Simulation summary

| compound | symmetry | case | method | volume [Å³/atom] | experimental value |
|---|---|---|---|---|---|
| rhombohedral ordered Si0.5Sn0.5 | #166 | - | LAK | 28.3 | - |
| trigonal ordered Cd0.5Hg0.5S0.75Se0.25 | #156 | -1% biaxial strain parallel to (10-10) | Stillinger-Weber (force field) | 25.4 | - |
| Ti3Ta2Ru4Cu | P4mm | +1.6% biaxial strain in the (001) plane | MACE-MPA-0 (machine-learned potential) | 15.2 | - |
| tetragonal Al3PAs2 | #119 | - | PBE+D3(BJ) | 21.9 | - |
| trigonal PtNiTe2 | #164 | +1.5% uniaxial strain parallel to [1-100] | DFT-PBE | 20.4 | - |
| monoclinic MgSn3Zn2O6 | #6 | -1.5% biaxial strain parallel to (001) | MACE-MPA-0+D3(BJ) (machine-learned potential) | 14.9 | - |
| alpha-PbO2-type magnesium dihydride | - | +2% biaxial strain parallel to (001) | DFT-PBE | 10.3 | unstrained MgH2 (P42/mnm): volume = 10.27 Å³/atom (diffraction) |
| D019 Ti3Ga | - | +1.5% uniaxial strain parallel to [11-20] | PET-MAD-S 1.6+D3(BJ) (machine-learned potential) | 16.0 | unstrained Ti3Ga (P63/mmc): volume = 16.54 Å³/atom (diffraction) |
| Mg2PdZn | P4/mmm | -2% uniaxial strain along [110] | PET-OMat-S (machine-learned potential) | 16.9 | - |
| CsCl-type LiAu | Pm-3m | +1% biaxial strain in the (111) plane | AM05 | 14.6 | - |
| L12 TaCo3 | - | - | DFT (LDA) | 11.3 | volume = 12.36 Å³/atom (diffraction) |
| LT-TiPtGe | - | +1% biaxial strain parallel to (111) | RPBE | 18.5 | - |
| Ge3Sn | Cm | - | GFN1-xTB (tight binding) | 26.1 | - |
| Mo2Pt4NiSi5 | Pm | +2% uniaxial strain along [001] | DFT-r2SCAN | 14.8 | - |
| trigonal GaAl2B3P6 | #156 | - | DFT-r2SCAN | 15.9 | - |
| Heusler MnFe2Si | - | +1.2% uniaxial strain parallel to [111] | MACE-MPA-0 (machine-learned potential) | 10.9 | unstrained MnFe2Si (Fm-3m): volume = 10.92 Å³/atom (diffraction) |
| trigonal FePtNi | #156 | +1% biaxial strain parallel to (0001) | DFT (LDA) | 12.4 | - |
| MnP-type platinum monogermanide | - | - | DFT (LDA) | 15.8 | volume = 16.08 Å³/atom (diffraction) |
| W3Mo5 | Cmm2 | +3.6% uniaxial strain along [100] | DFT-PBEsol | 15.7 | - |
| trigonal ordered Cd0.5Zn0.5Se | #156 | P = 6 GPa | Stillinger-Weber (force field) | 23.0 | - |
| orthorhombic Mn2FePtNi12 | #47 | +2% biaxial strain parallel to (010) | MACE-MPA-0 (machine-learned potential) | 11.8 | - |
| monoclinic ordered Ga0.4Al0.6P0.4As0.6 | #8 | - | DFT-PBE | 22.5 | - |
| Pb2ZrTiO6 | P4mm | - | MACE-MPA-0 (machine-learned potential) | 14.7 | - |
| trigonal NaAuO2 (sodium aurate) | #164 | - | MACE-MPA-0 (machine-learned potential) | 13.6 | - |
| hexagonal PdNi | #187 | antiferromagnetic order between adjacent (0001) planes | DFT-PBE | 13.4 | - |
| hexagonal ordered In0.75Ga0.25N | #186 | -1% biaxial strain parallel to (10-10) | MACE-MPA-0 (machine-learned potential) | 14.7 | - |
| orthorhombic zinc silicon nitride | - | P = 5 GPa | DFT-r2SCAN | 10.0 | - |
| Ti2Se | P-3m1 | - | DFT-PBEsol | 17.2 | Ti2Se (Pnnm): volume = 16.46 Å³/atom (diffraction) |
| SnSiGe2 | P-4m2 | +0.75% biaxial strain in the (100) plane | DFT-PBE | 25.9 | - |
| chromium(III) vanadate-III | - | - | DFT-PBE | 11.9 | volume = 11.38 Å³/atom (diffraction) |
| SbPbAsO6 | P312 | - | DFT-PBE | 14.2 | - |
| monoclinic CdIn2SnSb4 | #8 | +0.75% biaxial strain parallel to (001) | PET-OMAD-S (machine-learned potential) | 34.7 | - |